Computed values

Q: What does LAK give for fcc Ir in Fm-3m?
A: The shear modulus of a randomly oriented polycrystal is 223 GPa, the tensile modulus (isotropic) is 547 GPa, the isotropic Poisson ratio ν is 0.227, the second-order elastic constant C11 is 576 GPa, the second-order elastic constant C12 is 212 GPa and the second-order elastic constant C13 is 212 GPa.
Experimentally, Ir (Fm-3m) has a shear modulus of 217 GPa, a Young's modulus of 530 GPa, a Poisson's ratio of 0.26 (fcc, 298 K, annealed), a C11 of 580 GPa (fcc, 298 K) and a C12 of 242 GPa (fcc, 298 K).

Q: What does PBEsol give for rock-salt CrN?
A: The shear modulus of a randomly oriented polycrystal is 152 GPa, the tensile modulus (isotropic) is 387 GPa and the isotropic Poisson ratio ν is 0.268.
As measured, it has a Young's modulus of 400 GPa (B1-NaCl). As measured, CrN (Fm-3m) has a Poisson's ratio of 0.22 (film).

Task: estimate the vdW-DF3-opt2 result for CsCl-type CsBr in Pm-3m.
Answer: shear modulus of a randomly oriented polycrystal 10.8 GPa, tensile modulus (isotropic) 26.9 GPa, isotropic Poisson ratio ν 0.243, second-order elastic constant C11 32.7 GPa, second-order elastic constant C12 9.9 GPa and second-order elastic constant C13 9.9 GPa
Measurements on CsBr (Pm-3m) find a shear modulus of 8.9 GPa (298 K, Hill average of single-crystal elastic constants, ultrasonic), a Young's modulus of 23 GPa (cubic, 293 K, polycrystalline average calculated from single-crystal elastic data), a Poisson's ratio of 0.26 (cubic, polycrystal, 293 K), a C11 of 31 GPa (single crystal, 293 K, ultrasonic) and a C12 of 8.4 GPa (CsCl type, single crystal, 298 K).

Task: estimate the r2SCAN result for reedmergnerite (BNaO8Si3).
Answer: shear modulus of a randomly oriented polycrystal 51.4 GPa, tensile modulus (isotropic) 126 GPa, isotropic Poisson ratio ν 0.228, second-order elastic constant C11 231 GPa, second-order elastic constant C12 13.6 GPa and second-order elastic constant C13 51.3 GPa

Task: estimate the RPBE result for filled skutterudite CeOs4P12.
Answer: shear modulus of a randomly oriented polycrystal 117 GPa, tensile modulus (isotropic) 285 GPa, isotropic Poisson ratio ν 0.218, second-order elastic constant C11 329 GPa, second-order elastic constant C12 88.3 GPa and second-order elastic constant C13 88.3 GPa

Q: What does LAK give for γ'-CMo?
A: The shear modulus of a randomly oriented polycrystal is 134 GPa, the tensile modulus (isotropic) is 354 GPa, the isotropic Poisson ratio ν is 0.322, the second-order elastic constant C11 is 522 GPa, the second-order elastic constant C12 is 157 GPa and the second-order elastic constant C13 is 289 GPa.
In the lab, CMo (hexagonal) shows a Poisson's ratio of 0.204.

Q: What does PBE0 give for antifluorite Be2C?
A: The shear modulus of a randomly oriented polycrystal is 249 GPa, the tensile modulus (isotropic) is 538 GPa, the isotropic Poisson ratio ν is 0.0800, the second-order elastic constant C11 is 613 GPa, the second-order elastic constant C12 is 13.5 GPa and the second-order elastic constant C13 is 13.5 GPa.
Experimentally, it has a Young's modulus of 350 GPa and a Poisson's ratio of 0.1 (ceramic, 298 K, hot pressed, 92% dense, 90-96% pure).

Task: estimate the PBE+D3 result for Nb.
Answer: shear modulus of a randomly oriented polycrystal 30.2 GPa, tensile modulus (isotropic) 85.8 GPa, isotropic Poisson ratio ν 0.422, second-order elastic constant C11 265 GPa, second-order elastic constant C12 142 GPa and second-order elastic constant C13 142 GPa
Experimentally, Nb (Im-3m) has a shear modulus of 38 GPa (bcc), a Young's modulus of 105 GPa (293 K, isotropic aggregate), a Poisson's ratio of 0.38, a C11 of 247 GPa (bcc) and a C12 of 134 GPa (single crystal, 300 K).

Q: What does HSEsol give for cubic perovskite Cl3MnTl in #221?
A: The shear modulus of a randomly oriented polycrystal is 19.4 GPa, the tensile modulus (isotropic) is 50.1 GPa, the isotropic Poisson ratio ν is 0.293, the second-order elastic constant C11 is 71.3 GPa, the second-order elastic constant C12 is 24.7 GPa and the second-order elastic constant C13 is 24.7 GPa.

Task: estimate the revPBE result for cubic Na2S.
Answer: shear modulus of a randomly oriented polycrystal 17.0 GPa, tensile modulus (isotropic) 41.8 GPa, isotropic Poisson ratio ν 0.225, second-order elastic constant C11 50.2 GPa, second-order elastic constant C12 12.9 GPa and second-order elastic constant C13 12.9 GPa
Measurements on it find a C11 of 81.4 GPa (antifluorite) and a C12 of 33.4 GPa (antifluorite).

Q: What does rVV10 give for rhombohedral AlLaO3 in #167?
A: The shear modulus of a randomly oriented polycrystal is 96.2 GPa, the tensile modulus (isotropic) is 245 GPa, the isotropic Poisson ratio ν is 0.276, the second-order elastic constant C11 is 320 GPa, the second-order elastic constant C12 is 131 GPa and the second-order elastic constant C13 is 95.0 GPa.
Experimentally, AlLaO3 (R-3c) has a C11 of 337 GPa (Brillouin scattering and ultrasound), a C12 of 151 GPa (Brillouin scattering and ultrasound) and a C13 of 93 GPa (Brillouin scattering and ultrasound).

Task: estimate the LDA result for B1 PbSe.
Answer: shear modulus of a randomly oriented polycrystal 30.5 GPa, tensile modulus (isotropic) 77.9 GPa, isotropic Poisson ratio ν 0.276, second-order elastic constant C11 151 GPa, second-order elastic constant C12 11.3 GPa and second-order elastic constant C13 11.3 GPa
When it is measured, the shear modulus is 25.9 GPa (clausthalite), the Young's modulus is 64.3 GPa (polycrystal, PECS sintered, resonant ultrasound spectroscopy), the Poisson's ratio is 0.27 (polycrystal), the C11 is 123.7 GPa (rock salt, 298 K) and the C12 is 19 GPa (300 K).